Calculated properties

Cr8 Ni1 in No. 139 was studied in PET-OMat-S (machine-learned potential) (remark: without LO-TO splitting), where its highest Γ-point phonon frequency equals 325 cm⁻¹.
Within r²SCAN, C2 Ga1 Nb4 in No. 166 (-1% uniaxial strain along [11-20]) is found to have a near-Fermi-level density of states (DOS, window half-width ≈ 0.2 eV) of 0.407 states/eV per atom, a strain-induced change in total energy of 1.223 meV/atom and an axial stress under uniaxial loading (tensile positive) of -2.775 GPa.
tetragonal BiOBr in No. 129 (-3% biaxial strain in the (001) plane) was studied in rev-vdW-DF2, where its hole effective mass m_h* harmonically averaged over directions equals 1.068 mₑ, its median optical transition energy equals 5.374 eV, its strain-induced change in total energy equals 17.61 meV/atom and its average in-plane stress (tensile positive) equals -4.480 GPa.
Within GAM, As1 Cl6 Cs2 Cu1 in No. 225 is found to have a ΔE_f of -1.19 eV per atom.
Nb1 Pt6 Sn1 in No. 123 was studied in PET-OMat-S (machine-learned potential), where its stiffness matrix element C44 equals 54.04 GPa, its Poisson's ratio (Hill) equals 0.363, its isotropic aggregate V_P equals 4.064 km s⁻¹, its polycrystalline transverse sound velocity equals 1.887 km s⁻¹ and its Debye temperature (elastic) equals 248.9 K.
In the lab, CoGa (Pm-3m) at ambient pressure shows a volume of 11.98 Å³/atom (diffraction). Within r²SCAN, B2 CoGa (at 10 GPa) is found to have a mean atomic volume of 11.0 Å^3/atom.
Within HSE, C2 Nb1 Si1 in No. 26 is found to have a computed band gap of 0.00 eV.
A sheet of InTe (on the lattice of InSe) was studied in LDA, where its computed band gap equals 0.99 eV.
Within PBE0, Ga3Al3P4N2 in P3m1 (-3.6% biaxial strain in the (11-20) plane, other dimensions held) is found to have a computed lowest direct band-gap energy E_dir of 1.442 eV, a strain-induced change in total energy of 41.89 meV/atom and an average in-plane stress (tensile positive) of -11.66 GPa.
Cd5 Pb3 S7 Te1 in No. 8 was studied in MACE-MPA-0 (machine-learned potential), where its ΔE_f equals -0.49 eV per atom.
Ni12 Pd1 Sn3 in No. 123 was studied in MACE-MPA-0 (machine-learned potential), where its lowest zone-center optical phonon frequency (negative if imaginary) equals 68.67 cm⁻¹.
Pd2In3 in P63/mmc was studied in r²SCAN (remark: doubtful), where its near-Fermi-level density of states (DOS, window half-width ≈ 0.2 eV) equals 0.455 states/eV per atom.
Within optB88-vdW, Cd2 Mg3 S3 Se2 in No. 44 (+1.6% biaxial strain in the (010) plane) is found to have a hole effective mass m_h* harmonically averaged over directions of 0.495 mₑ.
Within MACE-MPA-0+D3(BJ) (machine-learned potential), Al2 Ba1 O6 Sn1 in No. 148 is found to have a Voigt–Reuss–Hill shear modulus of 46.72 GPa, an aggregate Young's modulus Y (VRH) of 123.6 GPa, a stiffness matrix element C11 of 251.4 GPa, a stiffness matrix element C12 of 91.93 GPa, a stiffness matrix element C13 of 49.52 GPa and a stiffness matrix element C33 of 182.6 GPa.
Within evGW@r2SCAN, Cd1 Mg2 Te4 Zn1 in No. 8 is found to have a computed lowest direct band-gap energy E_dir of 3.034 eV.
Within r²SCAN, K3 P2 Pb1 Rb1 in No. 160 is found to have a near-Fermi-level density of states (DOS, window half-width ≈ 0.2 eV) of 1.046 states/eV per atom.
O9 Si4 Sr1 in No. 188 (on the lattice of BaSi4O9) was studied in GGA-PBEsol, where its bulk modulus B equals 123 GPa.
Within LDA, Au2 Ga1 Mg2 in No. 71 is found to have a computed band gap of 0.00 eV.
Within r²SCAN, Ag1 Ni3 Ti8 in No. 123 is found to have a volumetric mass density of 6.104 g/cc, a nearest-neighbor distance averaged over all atoms of 2.657 Å, an a-axis lattice constant of 2.983 Å, a cell length c of 20.38 Å and a ⟨d⟩ from the Ni site to its 8 NNs of 2.602 Å.
Within GGA-PBEsol, Hg1 In1 P1 Te1 in No. 160 is found to have a computed band gap of 0.00 eV.
Cs2SiS3 in C2/m (+1% uniaxial strain along [100]) was studied in r²SCAN, where its computed band gap equals 3.40 eV.
Ni1 Pd2 Sn1 in No. 123 was studied in r²SCAN (remark: without LO-TO splitting), where its highest Γ-point phonon frequency equals 217 cm⁻¹.
Within rev-vdW-DF2, Pt3 S4 Se6 V2 in No. 156 is found to have a mean atomic volume of 19.8 Å^3/atom.
Ag1 Cl6 Mo1 in No. 148 (-1% uniaxial strain along [1-100]) was studied in PET-OMat-S (machine-learned potential), where its strain-induced change in total energy equals 0.120 meV/atom and its axial stress under uniaxial loading (tensile positive) equals -0.149 GPa.